DFT results

r²SCAN predicts that Ba2Pd3AgIn4 in C222 has an a of 6.933 Å, a b-axis lattice constant of 6.938 Å and a lattice constant c of 10.50 Å. r²SCAN gives RbKAuSb in P2_1/m an a of 6.395 Å, a b-axis lattice constant of 6.729 Å and a lattice constant c of 7.000 Å. r²SCAN gives Ba substituting for Sr in SrMgPtGa2 in C2 (1 in 5) an a of 6.258 Å, a b-axis lattice constant of 11.04 Å, a lattice constant c of 4.406 Å, an average of the 16 shortest interatomic distances from the doping site of 3.470 Å and a lattice volume change on a per-atom basis of 1.270 %. r²SCAN gives Zr at the Ta position (site 3 of 4) in HfTa2WC4 in R3m (25% Zr substitution) an a of 3.184 Å, a lattice constant c of 62.37 Å, an average of the 6 shortest interatomic distances from the doping site of 2.322 Å and a lattice volume change on a per-atom basis of 1.929 %. r²SCAN gives Ge substituting for In (next to 6 Cu and 6 In) in CuIn in C2/m (1 in 15) an a of 12.70 Å, a b-axis lattice constant of 4.425 Å, a lattice constant c of 7.407 Å, an average of the 12 shortest interatomic distances from the doping site of 2.884 Å and a lattice volume change on a per-atom basis of -0.819 %. GGA-PBEsol gives Pd at the Rh position in MnRhCoGe in F-43m (1 in every 8 substituted) an a of 5.858 Å, an average of the 8 shortest interatomic distances from the doping site of 2.560 Å and a lattice volume change on a per-atom basis of 0.570 %. r²SCAN predicts that Nb at the W position in B2 WMo in Pm-3m (6.25% Nb substitution) has an a of 3.167 Å, an average of the 8 shortest interatomic distances from the doping site of 2.759 Å and a lattice volume change on a per-atom basis of 0.400 %. r²SCAN gives Mg at the Cu position in stannite-type CZTSe (1 in every 8 substituted) an a of 5.745 Å, a lattice constant c of 11.47 Å, an average of the 4 shortest interatomic distances from the doping site of 2.561 Å and a lattice volume change on a per-atom basis of 2.357 %. GGA-PBEsol gives Co5Pd in P-3m1 an a of 2.529 Å and a lattice constant c of 24.31 Å. r²SCAN+D3(BJ) gives Hg2SO4 in P2/c an a of 6.336 Å, a b-axis lattice constant of 4.389 Å, a lattice constant c of 8.367 Å, a D_calc of 7.102 g/cc, a mean nearest-neighbour distance of 1.688 Å and a lattice angle β of the conventional cell of 92.41 degrees. Experimentally, it has a = 6.277, b = 4.429, c = 8.36 Å (single crystal, 295 K, single-crystal X-ray diffraction, on the paper's own axes). r²SCAN gives Zn substituting for S in InS in Pnnm (1 in 16) an a of 3.948 Å, a b-axis lattice constant of 11.61 Å, a lattice constant c of 3.943 Å, an average of the 3 shortest interatomic distances from the doping site of 2.749 Å and a lattice volume change on a per-atom basis of -9.002 %. GGA-PBEsol predicts that As at the Bi position in InBi (indium bismuthide) in P4/nmm (1 in every 16 substituted) has an a of 4.875 Å, a lattice constant c of 4.873 Å, an average of the 4 shortest interatomic distances from the doping site of 2.837 Å and a lattice volume change on a per-atom basis of -1.088 %.